[self-consistent phonons (a learned potential corrected by PBEsol, on DFT's structure as the potential relaxed it when warm)] potassium calcium iodide in R3̄c, temperature: 300: minimum static SCPH frequency in the superlattice at 300 K with a PBEsol-corrected potential = 8 cm⁻¹, static SCPH frequency of the lowest cell-doubling mode at 300 K with a PBEsol-corrected potential = 8 cm⁻¹, static frequency of the lowest zone-centre optic mode at 300 K from SCPH using a potential corrected to PBEsol = 8 cm⁻¹, degree of anharmonicity σ at 300 K from SCPH, as relaxed with a machine-learning potential corrected to PBEsol = 0.51, V_atom (300 K, SCPH, PBEsol-corrected machine-learned force field) = 43.02 Å3/atom, SCPH phonon free energy at 300 K using a machine-learned potential corrected to PBEsol = -98.5 meV per atom
[self-consistent phonons (a learned potential corrected by PBEsol, on DFT's structure as the potential relaxed it when warm)] AgPd₂H₂ in I4/mmm, temperature: 300: minimum static SCPH frequency in the superlattice at 300 K with a PBEsol-corrected potential = 24 cm⁻¹, static SCPH frequency of the lowest cell-doubling mode at 300 K with a PBEsol-corrected potential = 47 cm⁻¹, static frequency of the lowest zone-centre optic mode at 300 K from SCPH using a potential corrected to PBEsol = 87 cm⁻¹, anharmonicity measure σ at 300 K (SCPH, PBEsol-corrected potential) = 0.59, V_atom (300 K, SCPH, PBEsol-corrected machine-learned force field) = 10.33 Å3/atom, SCPH phonon free energy at 300 K using a machine-learned potential corrected to PBEsol = 15.0 meV per atom
[self-consistent phonons (a learned potential corrected by PBEsol, on DFT's structure as the potential relaxed it when warm)] Ba2NF in R-3m, temperature: 300: minimum static SCPH frequency in the superlattice at 300 K with a PBEsol-corrected potential = 19 cm⁻¹, static SCPH frequency of the lowest cell-doubling mode at 300 K with a PBEsol-corrected potential = 19 cm⁻¹, static frequency of the lowest zone-centre optic mode at 300 K from SCPH using a potential corrected to PBEsol = 58 cm⁻¹, degree of anharmonicity σ at 300 K from SCPH, as relaxed with a machine-learning potential corrected to PBEsol = 0.42, V_atom (300 K, SCPH, PBEsol-corrected machine-learned force field) = 22.66 Å3/atom, SCPH phonon free energy at 300 K using a machine-learned potential corrected to PBEsol = -40.1 meV per atom
[self-consistent phonons (a learned potential corrected by PBEsol, on DFT's structure as the potential relaxed it when warm)] NiNaKF₆ in F4̄3m, temperature: 300: minimum static SCPH frequency in the superlattice at 300 K with a PBEsol-corrected potential = -9 cm⁻¹, static SCPH frequency of the lowest cell-doubling mode at 300 K with a PBEsol-corrected potential = -8 cm⁻¹, static frequency of the lowest zone-centre optic mode at 300 K from SCPH using a potential corrected to PBEsol = -9 cm⁻¹, degree of anharmonicity σ at 300 K from SCPH, as relaxed with a machine-learning potential corrected to PBEsol = 0.32, V_atom (300 K, SCPH, PBEsol-corrected machine-learned force field) = 14.27 Å3/atom, SCPH phonon free energy at 300 K using a machine-learned potential corrected to PBEsol = -0.5 meV per atom
[self-consistent phonons (a learned potential corrected by PBEsol, on DFT's structure as the potential relaxed it when warm)] Hf₂NaPS₂ in P3̄m1, temperature: 300: minimum static SCPH frequency in the superlattice at 300 K with a PBEsol-corrected potential = 28 cm⁻¹, static SCPH frequency of the lowest cell-doubling mode at 300 K with a PBEsol-corrected potential = 28 cm⁻¹, static frequency of the lowest zone-centre optic mode at 300 K from SCPH using a potential corrected to PBEsol = 95 cm⁻¹, anharmonicity measure σ at 300 K (SCPH, PBEsol-corrected potential) = 0.20, V_atom (300 K, SCPH, PBEsol-corrected machine-learned force field) = 18.85 Å3/atom, SCPH phonon free energy at 300 K using a machine-learned potential corrected to PBEsol = -7.2 meV per atom
[self-consistent phonons (a learned potential corrected by PBEsol, on DFT's structure as the potential relaxed it when warm)] CdKI₃ in Cmcm, temperature: 300: minimum static SCPH frequency in the superlattice at 300 K with a PBEsol-corrected potential = 17 cm⁻¹, static SCPH frequency of the lowest cell-doubling mode at 300 K with a PBEsol-corrected potential = 17 cm⁻¹, static frequency of the lowest zone-centre optic mode at 300 K from SCPH using a potential corrected to PBEsol = 28 cm⁻¹, degree of anharmonicity σ at 300 K from SCPH, as relaxed with a machine-learning potential corrected to PBEsol = 0.43, V_atom (300 K, SCPH, PBEsol-corrected machine-learned force field) = 37.07 Å3/atom, SCPH phonon free energy at 300 K using a machine-learned potential corrected to PBEsol = -87.6 meV per atom
[self-consistent phonons (a learned potential corrected by PBEsol, on DFT's structure as the potential relaxed it when warm)] LiBaBr3 in Cmcm, temperature: 300: minimum static SCPH frequency in the superlattice at 300 K with a PBEsol-corrected potential = 23 cm⁻¹, static SCPH frequency of the lowest cell-doubling mode at 300 K with a PBEsol-corrected potential = 26 cm⁻¹, static frequency of the lowest zone-centre optic mode at 300 K from SCPH using a potential corrected to PBEsol = 46 cm⁻¹, degree of anharmonicity σ at 300 K from SCPH, as relaxed with a machine-learning potential corrected to PBEsol = 0.44, V_atom (300 K, SCPH, PBEsol-corrected machine-learned force field) = 28.73 Å3/atom, SCPH phonon free energy at 300 K using a machine-learned potential corrected to PBEsol = -58.9 meV per atom
[self-consistent phonons (a learned potential corrected by PBEsol, on DFT's structure as the potential relaxed it when warm)] PbBr2 in Fm-3m, temperature: 300: minimum static SCPH frequency in the superlattice at 300 K with a PBEsol-corrected potential = 17 cm⁻¹, static SCPH frequency of the lowest cell-doubling mode at 300 K with a PBEsol-corrected potential = 17 cm⁻¹, static frequency of the lowest zone-centre optic mode at 300 K from SCPH using a potential corrected to PBEsol = 50 cm⁻¹, static-limit frequency of the lowest optical phonon at Γ, if it is IR-active, at 300 K from SCPH with a PBEsol-corrected interatomic potential = 50 cm⁻¹, degree of anharmonicity σ at 300 K from SCPH, as relaxed with a machine-learning potential corrected to PBEsol = 0.49, V_atom (300 K, SCPH, PBEsol-corrected machine-learned force field) = 32.94 Å3/atom; vs observed: PbBr2 (Pnma): volume 30.32 Å³/atom (diffraction)
[self-consistent phonons (a learned potential corrected by PBEsol, on DFT's structure as the potential relaxed it when warm)] KCaF3 in Pm-3m, temperature: 300: minimum static SCPH frequency in the superlattice at 300 K with a PBEsol-corrected potential = -41 cm⁻¹, static SCPH frequency of the lowest cell-doubling mode at 300 K with a PBEsol-corrected potential = -41 cm⁻¹, static frequency of the lowest zone-centre optic mode at 300 K from SCPH using a potential corrected to PBEsol = 73 cm⁻¹, static-limit frequency of the lowest optical phonon at Γ, if it is IR-active, at 300 K from SCPH with a PBEsol-corrected interatomic potential = 73 cm⁻¹, degree of anharmonicity σ at 300 K from SCPH, as relaxed with a machine-learning potential corrected to PBEsol = 0.53, V_atom (300 K, SCPH, PBEsol-corrected machine-learned force field) = 17.22 Å3/atom
[self-consistent phonons (a learned potential corrected by PBEsol, on DFT's structure as the potential relaxed it when warm)] Ag₂CaSrI₆ in R3̄, temperature: 300: minimum static SCPH frequency in the superlattice at 300 K with a PBEsol-corrected potential = -6 cm⁻¹, static SCPH frequency of the lowest cell-doubling mode at 300 K with a PBEsol-corrected potential = -4 cm⁻¹, static frequency of the lowest zone-centre optic mode at 300 K from SCPH using a potential corrected to PBEsol = -6 cm⁻¹, degree of anharmonicity σ at 300 K from SCPH, as relaxed with a machine-learning potential corrected to PBEsol = 0.61, V_atom (300 K, SCPH, PBEsol-corrected machine-learned force field) = 39.24 Å3/atom, SCPH phonon free energy at 300 K using a machine-learned potential corrected to PBEsol = -100.0 meV per atom
[self-consistent phonons (a learned potential corrected by PBEsol, on DFT's structure as the potential relaxed it when warm)] LiSbTe₂ in R3̄m, temperature: 300: minimum static SCPH frequency in the superlattice at 300 K with a PBEsol-corrected potential = 18 cm⁻¹, static SCPH frequency of the lowest cell-doubling mode at 300 K with a PBEsol-corrected potential = 25 cm⁻¹, static frequency of the lowest zone-centre optic mode at 300 K from SCPH using a potential corrected to PBEsol = 65 cm⁻¹, static-limit frequency of the lowest optical phonon at Γ, if it is IR-active, at 300 K from SCPH with a PBEsol-corrected interatomic potential = 65 cm⁻¹, degree of anharmonicity σ at 300 K from SCPH, as relaxed with a machine-learning potential corrected to PBEsol = 0.37, V_atom (300 K, SCPH, PBEsol-corrected machine-learned force field) = 27.94 Å3/atom
[self-consistent phonons (a learned potential corrected by PBEsol, on DFT's structure as the potential relaxed it when warm)] Cs₆OS₂ in Fm3̄m, temperature: 300: minimum static SCPH frequency in the superlattice at 300 K with a PBEsol-corrected potential = -17 cm⁻¹, static SCPH frequency of the lowest cell-doubling mode at 300 K with a PBEsol-corrected potential = -17 cm⁻¹, static frequency of the lowest zone-centre optic mode at 300 K from SCPH using a potential corrected to PBEsol = -16 cm⁻¹, degree of anharmonicity σ at 300 K from SCPH, as relaxed with a machine-learning potential corrected to PBEsol = 0.60, V_atom (300 K, SCPH, PBEsol-corrected machine-learned force field) = 36.52 Å3/atom
[self-consistent phonons (a learned potential corrected by PBEsol, on DFT's structure as the potential relaxed it when warm)] LiTlI2 in I4/mcm, temperature: 300: minimum static SCPH frequency in the superlattice at 300 K with a PBEsol-corrected potential = 16 cm⁻¹, static SCPH frequency of the lowest cell-doubling mode at 300 K with a PBEsol-corrected potential = 18 cm⁻¹, static frequency of the lowest zone-centre optic mode at 300 K from SCPH using a potential corrected to PBEsol = 23 cm⁻¹, anharmonicity measure σ at 300 K (SCPH, PBEsol-corrected potential) = 0.44, V_atom (300 K, SCPH, PBEsol-corrected machine-learned force field) = 32.90 Å3/atom, SCPH phonon free energy at 300 K using a machine-learned potential corrected to PBEsol = -81.6 meV per atom
[self-consistent phonons (a learned potential corrected by PBEsol, on DFT's structure as the potential relaxed it when warm)] thallium iodide in P6₃/mmc, temperature: 300: minimum static SCPH frequency in the superlattice at 300 K with a PBEsol-corrected potential = 10 cm⁻¹, static SCPH frequency of the lowest cell-doubling mode at 300 K with a PBEsol-corrected potential = 12 cm⁻¹, static frequency of the lowest zone-centre optic mode at 300 K from SCPH using a potential corrected to PBEsol = 21 cm⁻¹, degree of anharmonicity σ at 300 K from SCPH, as relaxed with a machine-learning potential corrected to PBEsol = 0.47, V_atom (300 K, SCPH, PBEsol-corrected machine-learned force field) = 42.09 Å3/atom, SCPH phonon free energy at 300 K using a machine-learned potential corrected to PBEsol = -122.0 meV per atom; vs observed: TlI (Pm-3m): volume 36.99 Å³/atom (diffraction)
[self-consistent phonons (a learned potential corrected by PBEsol, on DFT's structure as the potential relaxed it when warm)] BaUO2F4 in C2/m, temperature: 300: minimum static SCPH frequency in the superlattice at 300 K with a PBEsol-corrected potential = -50 cm⁻¹, static SCPH frequency of the lowest cell-doubling mode at 300 K with a PBEsol-corrected potential = 5 cm⁻¹, static frequency of the lowest zone-centre optic mode at 300 K from SCPH using a potential corrected to PBEsol = -50 cm⁻¹, anharmonicity measure σ at 300 K (SCPH, PBEsol-corrected potential) = 0.34
[self-consistent phonons (a learned potential corrected by PBEsol, on DFT's structure as the potential relaxed it when warm)] Cd₄CsP₃ in P4/mmm, temperature: 300: minimum static SCPH frequency in the superlattice at 300 K with a PBEsol-corrected potential = 21 cm⁻¹, static SCPH frequency of the lowest cell-doubling mode at 300 K with a PBEsol-corrected potential = 21 cm⁻¹, static frequency of the lowest zone-centre optic mode at 300 K from SCPH using a potential corrected to PBEsol = 39 cm⁻¹, static-limit frequency of the lowest optical phonon at Γ, if it is IR-active, at 300 K from SCPH with a PBEsol-corrected interatomic potential = 39 cm⁻¹, degree of anharmonicity σ at 300 K from SCPH, as relaxed with a machine-learning potential corrected to PBEsol = 0.34, V_atom (300 K, SCPH, PBEsol-corrected machine-learned force field) = 25.69 Å3/atom
[self-consistent phonons (a learned potential corrected by PBEsol, on DFT's structure as the potential relaxed it when warm)] C14 Laves phase ScTc2 in P63/mmc, temperature: 300: minimum static SCPH frequency in the superlattice at 300 K with a PBEsol-corrected potential = 46 cm⁻¹, static SCPH frequency of the lowest cell-doubling mode at 300 K with a PBEsol-corrected potential = 46 cm⁻¹, static frequency of the lowest zone-centre optic mode at 300 K from SCPH using a potential corrected to PBEsol = 97 cm⁻¹, anharmonicity measure σ at 300 K (SCPH, PBEsol-corrected potential) = 0.14, V_atom (300 K, SCPH, PBEsol-corrected machine-learned force field) = 16.53 Å3/atom, SCPH phonon free energy at 300 K using a machine-learned potential corrected to PBEsol = -15.1 meV per atom
[self-consistent phonons (a learned potential corrected by PBEsol, on DFT's structure as the potential relaxed it when warm)] rubidium germanium iodide in Pm3̄m, temperature: 300: minimum static SCPH frequency in the superlattice at 300 K with a PBEsol-corrected potential = -12 cm⁻¹, static SCPH frequency of the lowest cell-doubling mode at 300 K with a PBEsol-corrected potential = -12 cm⁻¹, static frequency of the lowest zone-centre optic mode at 300 K from SCPH using a potential corrected to PBEsol = 21 cm⁻¹, static-limit frequency of the lowest optical phonon at Γ, if it is IR-active, at 300 K from SCPH with a PBEsol-corrected interatomic potential = 21 cm⁻¹, degree of anharmonicity σ at 300 K from SCPH, as relaxed with a machine-learning potential corrected to PBEsol = 0.64, V_atom (300 K, SCPH, PBEsol-corrected machine-learned force field) = 40.85 Å3/atom; vs observed: volume 43.07 Å³/atom (diffraction)
[self-consistent phonons (a learned potential corrected by PBEsol, on DFT's structure as the potential relaxed it when warm)] Na₃SbSeS₃ in R3m, temperature: 300: minimum static SCPH frequency in the superlattice at 300 K with a PBEsol-corrected potential = -19 cm⁻¹, static SCPH frequency of the lowest cell-doubling mode at 300 K with a PBEsol-corrected potential = -19 cm⁻¹, static frequency of the lowest zone-centre optic mode at 300 K from SCPH using a potential corrected to PBEsol = 55 cm⁻¹, static-limit frequency of the lowest optical phonon at Γ, if it is IR-active, at 300 K from SCPH with a PBEsol-corrected interatomic potential = 55 cm⁻¹, anharmonicity measure σ at 300 K (SCPH, PBEsol-corrected potential) = 0.28, V_atom (300 K, SCPH, PBEsol-corrected machine-learned force field) = 24.06 Å3/atom
[self-consistent phonons (a learned potential corrected by PBEsol, on DFT's structure as the potential relaxed it when warm)] Al₇Li in Fm3̄m, temperature: 300: minimum static SCPH frequency in the superlattice at 300 K with a PBEsol-corrected potential = 73 cm⁻¹, static SCPH frequency of the lowest cell-doubling mode at 300 K with a PBEsol-corrected potential = 107 cm⁻¹, static frequency of the lowest zone-centre optic mode at 300 K from SCPH using a potential corrected to PBEsol = 135 cm⁻¹, 300 K anharmonicity metric σ including thermal and zero-point fluctuations (SCPH, machine-learned force field corrected to PBEsol) = 0.26, V_atom (300 K, SCPH, PBEsol-corrected machine-learned force field) = 16.49 Å3/atom, SCPH phonon free energy at 300 K using a machine-learned potential corrected to PBEsol = 5.3 meV per atom
[self-consistent phonons (a learned potential corrected by PBEsol, on DFT's structure as the potential relaxed it when warm)] IrSbS in Pmn21, temperature: 300: minimum static SCPH frequency in the superlattice at 300 K with a PBEsol-corrected potential = 51 cm⁻¹, static SCPH frequency of the lowest cell-doubling mode at 300 K with a PBEsol-corrected potential = 63 cm⁻¹, static frequency of the lowest zone-centre optic mode at 300 K from SCPH using a potential corrected to PBEsol = 91 cm⁻¹, anharmonicity measure σ at 300 K (SCPH, PBEsol-corrected potential) = 0.15, V_atom (300 K, SCPH, PBEsol-corrected machine-learned force field) = 19.10 Å3/atom, SCPH phonon free energy at 300 K using a machine-learned potential corrected to PBEsol = -4.0 meV per atom; vs observed: IrSbS (Pca21): volume 18.23 Å³/atom (diffraction)
[self-consistent phonons (a learned potential corrected by PBEsol, on DFT's structure as the potential relaxed it when warm)] LaCaLiSe₃ in Imm2, temperature: 300: minimum static SCPH frequency in the superlattice at 300 K with a PBEsol-corrected potential = 24 cm⁻¹, static SCPH frequency of the lowest cell-doubling mode at 300 K with a PBEsol-corrected potential = 38 cm⁻¹, static frequency of the lowest zone-centre optic mode at 300 K from SCPH using a potential corrected to PBEsol = 72 cm⁻¹, static-limit frequency of the lowest optical phonon at Γ, if it is IR-active, at 300 K from SCPH with a PBEsol-corrected interatomic potential = 72 cm⁻¹, anharmonicity measure σ at 300 K (SCPH, PBEsol-corrected potential) = 0.28, V_atom (300 K, SCPH, PBEsol-corrected machine-learned force field) = 25.88 Å3/atom